Simulation summary

Crystal & Space group & System & Functional & Remark & Result & experiment \\
\hline
Li2O & Pnma & biaxially strained by +1.5% in the (100) plane & GLLB-SC & - & theoretical direct band gap 9.209 eV & - \\
Ba2CuO2ClBr & I4mm & lattice parameters set to Sr2CuO2ClBr values & r²SCAN & - & density of states N(E) averaged over approximately EF ± 0.2 eV 0.111 states/eV per atom & - \\
Li6PO5Br & F-43m & +1.5% biaxial strain in the (001) plane & HSE06+BSE & - & binding energy of the lowest zero-momentum exciton 0.849 eV; optical gap (lowest bright exciton) 6.115 eV; index of refraction at 589 nm (excitons included) 1.772 & - \\
MgCuZn4O6 & P3 & - & r²SCAN & - & max. atomic spin moment ms 0.672 Bohr magnetons & - \\
Pt7Cu & Fm-3m & - & GFN1-xTB (tight binding) & - & V/N 16.8 Å³ per atom & volume 14.77 Å³/atom (diffraction) \\
ZnIn2O4 & Cmcm & - & r²SCAN & - & heat of formation -1.65 eV per atom & - \\
Pt2CoPdNi4Si4 & Amm2 & - & mBEEF & - & density of states N(E) averaged over approximately EF ± 0.4 eV 0.333 states/eV per atom & - \\
TiMo2TaS8 & P-6m2 & - & vdW-DF3-opt1 & - & density of states N(E) averaged over approximately EF ± 0.4 eV 0.311 states/eV per atom & - \\
Ga4Al4P5As3 & Pmm2 & P = 4 GPa & r²SCAN & - & maximum distance from As to its first-shell neighbors 2.407 Å; relative volume change -4.239 % & - \\
MgScPdNi & F-43m & - & r²SCAN & - & stiffness matrix element C44 50.47 GPa; Poisson's ratio (Voigt–Reuss–Hill average) 0.357; longitudinal sound velocity vl (polycrystalline) 5.041 km/s; transverse wave speed cT in a polycrystalline solid 2.377 km/s; elastic Debye temperature θD 317.0 K & - \\
Sn4TiS4Se6 & P3m1 & - & LDA & doubtful: it includes the strain energy of another functional's geometry & heat of formation -0.54 eV per atom & - \\
Y5As & R-3m & - & HSE & - & theoretical band gap Eg 0.00 eV & - \\